| Compound | Space group | System | Theory | Remark | Calculated min. direct gap [eV] | measured |
|---|---|---|---|---|---|---|
| GaAl₃Sb₄ | P4̄m2, no. 115 | - | TPSS | - | 1.047 | - |
| w-BN | P6₃mc, no. 186 | -1% (101̄0) biaxial strain | GW (G0W0 from PBE) | - | 10.27 | BN (hexagonal (layered), P63/mmc): smallest direct gap 6.42 eV (film, 300 K, photocurrent excitation spectroscopy) |
| InGa₃Al₂N₆ | R3, no. 146 | +3% (0001) biaxial strain, out-of-plane dimension fixed | HSE06@PBE | - | 2.711 | - |
| WMoS₄ | - | nanosheet, +1% in-plane uniaxial strain perpendicular to the shortest lattice vector | GGA-PBEsol | - | 1.768 | - |
| Sb2S3 | - | sheet | GGA-PBEsol | - | 1.260 | - |
| SrPbF4 | R-3m | - | LAK | - | 5.454 | - |
| MgZnCl₄ | P2/m, no. 10 | in the unit cell of MgCdCl₄ | HSE06@PBE | - | 5.261 | - |
| CdI2-type MgBr₂ | P3̄m1, no. 164 | +1% (0001) biaxial strain | LDA | - | 3.999 | unstrained MgBr2 (P-3m1): band gap 8.2 eV |
| MoSe₂ | - | nanosheet, +2% in-plane biaxial strain | PBE0@PBE | - | 2.645 | - |
| quartz (SiO₂) | P3₂21, no. 154 | at a pressure of 3 GPa | PBE0+D4 | - | 8.899 | SiO2 (P42/mnm) at ambient pressure: optical gap 8.75 eV (single crystal, 290 K, optical absorption threshold) |
| orthorhombic CaCl₂ | Pnnm, no. 58 | - | PBEsol0 | doubtful: the cell may not be fully relaxed | 7.627 | band gap 10.5 eV (single crystal, XPS and quantum yield) |
| Sr₂PdTeO₆ | I4/m, no. 87 | - | MS2 | - | 1.553 | - |
| HfZrO₄ | P4̄m2, no. 115 | +1% (110) biaxial strain, out-of-plane dimension fixed | GW (G0W0 from PBE) | - | 5.850 | - |
| BeZnSeTe | P3m1, no. 156 | -3% (0001) biaxial strain | HSE06@PBE | - | 1.945 | - |
| bridgmanite (MgSiO₃) | Pnma, no. 62 | -0.75% strain applied along the [100] axis | PW91 | - | 6.035 | unstrained MgSiO3 (enstatite, Pbca): band gap 8.8 eV (300 K, normal-incidence specular reflectance) |
| ScInAlN₃ | Imm2, no. 44 | +1.6% strain applied along the [001] axis | GGA-PBEsol | - | 1.946 | - |
| Mg₂CdPAs | P3m1, no. 156 | in the unit cell of Mg₂ZnPAs | GGA-PBE | - | 0.906 | - |
| anti-Ruddlesden–Popper Ca₄Bi₂O | - | - | HSE06@PBE | - | 1.903 | - |
| zinc blende BAs | - | +0.5% (001) biaxial strain | GW (G0W0 from PBE) | - | 3.980 | unstrained BAs (F-43m): smallest direct gap 4.12 eV (298 K, ellipsometry) |
| Ge₂As₂STe₄ | Cm, no. 8 | in the unit cell of Ge₂Sb₂STe₄ | GGA-PBEsol | doubtful: the gap is so narrow that the bands may be crossed or inverted | 0.351 | - |
| CsScPBr | R3m, no. 160 | - | GGA-PBE | - | 1.848 | - |
| WMoTe₄ | P6̄m2, no. 187 | at a pressure of 4 GPa | HSE | - | 1.296 | - |
| AlIn3O6 | Cm | - | PBE0@PBE | - | 3.482 | - |
| alpha-SnO | - | +3.6% (001) biaxial strain | PBE+D3 | - | 1.893 | unstrained SnO (P4/nmm): smallest direct gap 2.27 eV |